Computed values

According to PBE, trigonal ZnCdSSe in P3m1 (biaxially strained by +1% in the (0001) plane) has a calculated band gap of 1.08 eV. As measured, Cd0.5Zn0.5S0.5Se0.5 (wurtzite, P63mc) has a band gap of 2.45 eV (film, 300 K, optical transmission).
According to LDA, trigonal ordered Sn₀.₅Ge₀.₅ in P3m1 (biaxially strained by +1% in the (0001) plane) has a total energy per atom referenced to zero strain of 1.921 meV atom⁻¹ and an avg. in-plane stress (+ = tension) of 1.097 GPa.
According to PBEsol, PtNi3Al4 in Cmmm (+1.5% shear strain between [001] and [010]) has an average DOS within approximately ±0.2 eV of the Fermi level of 0.371 states/eV per atom, a total energy per atom referenced to zero strain of 1.002 meV atom⁻¹ and a stress in shear of 1.726 GPa.
At the PBE level, Zr2InTe3 in P-3m1 shows an average DOS within approximately ±0.2 eV of the Fermi level of 0.475 states/eV per atom.
According to r2SCAN, rhombohedral MoV₂NbS₆ in R3 (biaxially strained by +1.5% in the (0001) plane) (remark: doubtful: it relaxed to a cell whose proportions differ from the given one's by over 8%) has an average DOS within approximately ±0.2 eV of the Fermi level of 0.692 states/eV per atom, a near-E_F spin polarization of 19.63 %, a maximum site-projected spin moment of 1.911 μB, a total energy per atom referenced to zero strain of 0.032 meV atom⁻¹ and an avg. in-plane stress (+ = tension) of -0.156 GPa.
At the PBEsol level, BaSrSnTiO6 in F-43m (at 5 GPa) shows a low-frequency dielectric constant of 34.2.
At the rev-vdW-DF2 level, rhombohedral SnPbS₂ in R3̄m shows a cell volume per atom of 25.5 A^3/atom.
According to vdW-DF-cx, cubic Ta₂Hf in Fd3̄m has a lowest ω_opt(Γ) (< 0 if imaginary) of 39.74 cm-1.